* chalcopyrite CuInS2(110) surface (space group I-42d, no. 122), 7.8 Å thin film: GGA-PBEsol ionization energy 5.1 eV; vs observed: CuInS2 (I-42d): ionisation energy = 5.05 eV
* HfZr2N3 (space group P2_1/m, no. 11): MACE-MPA-0 (machine-learned potential) isotropic shear modulus μ (Hill approximation) 130.1 GPa, modulus of elasticity (Hill average) 334.0 GPa
* NbMo2 (space group P-3m1, no. 164), Hf replacing Nb (Hf_Nb), 1 out of 9: GGA-PBEsol N(E) within ~0.4 eV of E_F 0.917 states/eV per atom
* HfSiC2 (space group P3m1, no. 156), Ga replacing Si (Ga_Si) (site 1 of 2), 1 out of 8: SevenNet-0+D3(BJ) (machine-learned potential) substitution energy 2.1 eV
* InGa2Al3N6 (space group Cm), neutral Ga vacancy (site 2 of 2), 36-atom cell: GGA-PBE average outward breathing displacement of the defect's nearest neighbours 0.225 Å, largest displacement of a host atom 0.254 Å
* BaSr2Ti2SnO9 (space group P3m1, no. 156): MACE-MPA-0 (machine-learned potential) elastic-constant Debye temperature T_D 574.1 K
* TaNbW2Mo2(010) surface (space group Amm2, no. 38), 9.0 Å thin film: GGA-PBEsol surface energy 3.1 J m⁻²
* SnGeSTe(11-20) surface (space group R3m, no. 160), 6.2 Å thin film: GGA-PBEsol electron affinity χ 4.2 eV
* NaCu2 (space group Fd-3m, no. 227), Cd replacing Cu (Cd_Cu), 1 out of 16: r²SCAN length of lattice vector a 7.229 Å, average bond length at the dopant site (6 nearest neighbors) 2.653 Å, relative change in volume per atom 3.281 %
* ScAlBr4Cl2 (space group P-1): GGA-PBE computed energy gap 2.1 eV
* GaAl2N3 (space group Cmc2_1, no. 36), neutral vacant N site (Va_N) (site 3 of 3), periodic cell with 48 atoms: HSE06@PBE computed largest energy gap near the Fermi level 2.724 eV, computed E_gap (HOMO-LUMO) 1.141 eV, net spin magnetic moment per cell 1 μB, maximum atom-resolved spin moment 0.061 μB; vs observed: GaAl2N3 (alloy, P63mc): band gap = 4.87 eV (film, optical transmittance and reflectance)
* PbFCl-type BaHCl: GGA-PBE cell volume per atom 24 A^3/atom; vs observed: volume = 23.29 Å³/atom (diffraction)
* Ag, (001) film, about 12 Å thick, with Au for the outermost Ag: GGA-PBE workfunction 5.0 eV
* SnSiS2Se2 (space group C2, no. 5), in-plane biaxial strain of +3%, (001)-oriented, i.e. {110} in the tetragonal setting: PBEsol+D3(BJ) computed largest energy gap near the Fermi level 1.615 eV, computed E_gap (HOMO-LUMO) 1.615 eV
* NbW2CN2 (space group C2, no. 5): optB88-vdW N(E) within ~0.4 eV of E_F 0.276 states/eV per atom
* tetragonal AgInSe2(110) surface, 6.4 Å thin film: r2SCAN+D3(BJ)-ATM computed E_g^dir 1.751 eV; vs observed: bulk AgInSe2 (chalcopyrite, I-42d): band gap = 1.24 eV (300 K)
* MgZnO2 (space group R-3m), (10-10) surface, 5.2 Å film: r²SCAN surface energy 1.9 J m⁻²
* bulk Janus 3R-MoSSe, isolated sheet, 1L: r²SCAN (remark: doubtful) electron affinity χ 4.5 eV
* monoclinic MoTe2, isolated sheet, 2-layer slab: LDA (VWN) N(E) within ~0.2 eV of E_F 0.324 states/eV per atom
* WMoN2 (space group P-3m1, no. 164): PET-OMAD-S (machine-learned potential) E_form -0.5 eV atom⁻¹
* Nb2S3Se (space group P3m1, no. 156), neutral S on the Se site (S_Se) (site 1 of 2), 36-atom supercell, referenced to the pure elements: GGA-PBE (remark: doubtful: it includes the strain energy of another functional's geometry) formation energy E_f -0.5 eV
* TiRuTe (space group F-43m, no. 216), Sb replacing Te (Sb_Te), 1 out of 8: GGA-PBE (remark: doubtful: the moment doesn't fit the electron count, so bands are partly filled on this k-mesh) net spin magnetic moment per cell 0.514 μB, maximum atom-resolved spin moment 0.085 μB
* SnGeSiN4 (space group Cc, no. 9), In replacing Sn (In_Sn), 1 out of 4: TPSS (remark: doubtful: it includes the strain energy of another functional's geometry) substitution energy 1.6 eV
* MgZn4Se3Te2 (space group Cm, no. 8), As replacing Se (As_Se) (next to 4 Zn), with 16.7% arsenic: r²SCAN length of lattice vector a 13.86 Å, b 4.108 Å, c lattice constant 10.30 Å, average bond length at the dopant site (4 nearest neighbors) 2.404 Å, relative change in volume per atom -0.357 %